Calculated properties

With HSE06, we obtain for Zr2WSi6 [C222] a density of states within about 0.2 eV of the Fermi energy of 0.188 states/eV per atom, an arithmetic mean of the Voigt and Reuss shear moduli of 133.4 GPa, a Hill-averaged Young's modulus of 316.9 GPa, a Voigt-Reuss-Hill Poisson ratio ν_VRH of 0.187, a speed of sound (longitudinal, polycrystalline) of 7.316 km/s and a shear sound speed (polycrystalline) of 4.538 km/s.

Calculations on monoclinic KMnO2 [P2/c, No. 13] with HSE06 (remark: doubtful: it includes the strain energy of another functional's geometry) yield a ΔH_f of -1.78 eV per atom.

Calculations on monoclinic Cs2InGaSe4 [C2, No. 5] with PBEsol yield a speed of sound (longitudinal, polycrystalline) of 2.136 km/s, a shear sound speed (polycrystalline) of 1.159 km/s and an elastic-constant Debye temperature T_D of 117.8 K.

Calculations on orthorhombic InB3PSb3 [Pmm2, No. 25] with HSE06 yield a density of states within about 0.2 eV of the Fermi energy of 0.197 states/eV per atom.

Calculations on Sn2OFI [Cmme] with PBEsol yield a ΔH_f of -1.43 eV per atom.

Calculations on trigonal K2H2IBr3 [P3m1, No. 156] with PBEsol yield a CBM effective mass of 0.43 m_0.

With PBEsol+D3(BJ), we obtain for orthorhombic H5NI2 [Imm2, No. 44] a lowest ω_opt(Γ) (< 0 if imaginary) of 57.55 cm-1.

With PBEsol, we obtain for trigonal KRbSnCl6 [P3m1, No. 156] an ε_∞ (isotropic average) of 2.912 and a polarization-averaged long-wavelength refractive index of 1.706.

With PET-MAD-S 1.6 (machine-learned potential), we obtain for B5P3Sb2 [R3m] a bulk modulus B_0 of 141 GPa.

With HSE06, we obtain for Ba4Hf3O10 [I4/mmm] (+0.75% shear strain between [100] and [001]) a calculated lowest direct band-gap energy E_dir of 5.293 eV, an E_strain of 0.180 meV per atom and a tangential stress of 0.499 GPa.

With r2SCAN, we obtain for tetragonal ZnSe [P4_2/mnm, No. 136] (remark: without LO-TO splitting) a highest optical phonon frequency at Γ of 229 cm-1. In experiments on ZnSe (zinc blende, F-43m), the highest zone-centre phonon is 205 cm⁻¹ (powder, 300 K, Raman scattering).

With PBEsol, we obtain for orthorhombic BaSr2S3 [Immm, No. 71] a lowest ω_opt(Γ) (< 0 if imaginary) of -98.68 cm-1, an ε_∞ (isotropic average) of 4.911 and a polarization-averaged long-wavelength refractive index of 2.216.

With PBEsol, we obtain for tetragonal SrMg2As2 [I4/mmm, No. 139] (remark: doubtful: the gap is so narrow that the bands may be inverted) a CBM effective mass of 0.24 m_0.

Calculations on double perovskite MgLa2GeO6 (under an applied pressure of 5 GPa) with HSE06 yield a unit-cell parameter a of 5.463 Å, a lattice parameter c of 13.17 Å, a theoretical density of 6.889 g cm⁻³, a mean nearest-neighbour (NN) spacing of 1.999 Å, a minimum distance from La to its nearest neighbors of 2.416 Å and a longest La–neighbour distance in the first coordination sphere of 2.416 Å.

With r2SCAN, we obtain for rhombohedral Hg4ZnS3Se2 [R3m, No. 160] a theoretical density of 7.163 g cm⁻³, a mean nearest-neighbour (NN) spacing of 2.512 Å, a unit-cell parameter a of 4.181 Å, a lattice parameter c of 51.54 Å and a mean bond length between the Hg site and its 4 nearest neighbours of 2.592 Å.

Calculations on tetragonal Rb2MnI5Br [I4mm, No. 107] with PET-OMat-S (machine-learned potential) (remark: without LO-TO splitting) yield a highest optical phonon frequency at Γ of 231 cm-1.

With r2SCAN, we obtain for cubic Laves phase NdIr2 a ΔH_f of -0.73 eV per atom. Measurements on it find a formation enthalpy of -202.8 kJ/mol (powder, direct synthesis calorimetry).

Calculations on BNbO4 [F-43m] with SOGGA11 (remark: doubtful) yield a direction-averaged hole mass m_h (harmonic mean) of 2.436 m_0.

With PBEsol, we obtain for tetragonal B2NP [I-42d, No. 122] (under an applied pressure of 1.5 GPa) a lowest ω_opt(Γ) (< 0 if imaginary) of 391.7 cm-1, a lattice thermal conductivity at 300 K, averaged over x, y and z of 227.7 W/mK, a 300 K lattice thermal conductivity (LTC) transverse to the c axis of 235.9 W/mK, a c-axis component of the lattice thermal conductivity tensor at 300 K of 211.2 W/mK and an isotopically pure lattice thermal conductivity κ_pure at 300 K, averaged over x, y and z of 245.1 W/mK.

With r2SCAN+SOC, we obtain for famatinite Cu3SbS4 [I-42m, No. 121] a density of states within about 0.2 eV of the Fermi energy of 0.148 states/eV per atom.

Calculations on 4H-SiC [P6_3mc, No. 186] (-0.5% isotropic strain within the (10-10) plane) with PET-MAD-S 1.6 (machine-learned potential) yield a lattice thermal conductivity at 300 K, averaged over x, y and z of 416.1 W/mK, a 300 K lattice thermal conductivity (LTC) transverse to the c axis of 444.9 W/mK, a c-axis component of the lattice thermal conductivity tensor at 300 K of 358.4 W/mK and an isotopically pure lattice thermal conductivity κ_pure at 300 K, averaged over x, y and z of 458.6 W/mK. Measurements on SiC (4H, P63mc) find a thermal conductivity of 4.8 W/(cm K), or 480 W/(m K) (single crystal, 5e+15 carriers per cm³, in the basal plane, 298 K, n-type, steady-state temperature difference). Measurements on unstrained SiC (4H, P63mc) find a thermal conductivity of 4.9 W/(cm K) (300 K) and a thermal conductivity of 345 W/(m K) (single crystal, along c, 300 K, semi-insulating).

With mBJ, we obtain for cubic LiLuNiSn [F-43m, No. 216] a calculated energy gap of 0.35 eV.

Calculations on Na4AuIBrCl [P2/m] (+0.8% uniaxial strain along [001]) with MACE-MPA-0 (machine-learned potential) yield an E_strain of 0.127 meV per atom and a uniaxial tensile stress (negative in compression) of 0.178 GPa.

Calculations on HfNi2Ga [Fm-3m] (on the lattice of TiNi2Ga) with LDA yield a calculated energy gap of 0.00 eV.

With rVV10, we obtain for monoclinic HgS [C2, No. 5] an ω_max(Γ) of the simulation cell of 323.6 cm-1.

With BLYP, we obtain for HfV2Pd2 [Cmcm] a density of states within about 0.4 eV of the Fermi energy of 0.938 states/eV per atom.

With LDA, we obtain for tetragonal Ta3Au2 [I4/mmm, No. 139] a calculated energy gap of 0.00 eV.

Calculations on tetragonal GeSi2 [I-4m2, No. 119] (-3% isotropic strain within the (001) plane) with PET-MAD-S 1.6 (machine-learned potential) yield a lattice thermal conductivity at 300 K, averaged over x, y and z of 82.36 W/mK, a 300 K lattice thermal conductivity (LTC) transverse to the c axis of 88.09 W/mK and an isotopically pure lattice thermal conductivity κ_pure at 300 K, averaged over x, y and z of 93.94 W/mK.

Calculations on monoclinic In2Al2N3As [Pm, No. 6] (-1% isotropic strain within the (001) plane) with PET-MAD-S 1.6 (machine-learned potential) yield an E_strain of 2.096 meV per atom and a mean in-plane stress (negative in compression) of -2.235 GPa.

With BEEF-vdW, we obtain for orthorhombic GaAl2As2Sb [Imm2, No. 44] (+3.6% isotropic strain within the (010) plane) a calculated lowest direct band-gap energy E_dir of 0.375 eV.

Calculations on monoclinic SnZrSi2O7 [C2, No. 5] with r2SCAN yield a CBM effective mass of 1.25 m_0.

Calculations on monoclinic BaAu2As2 [P2_1/m, No. 11] with PET-OMat-S (machine-learned potential) yield a volume per atom of 23.8 Å^3/atom.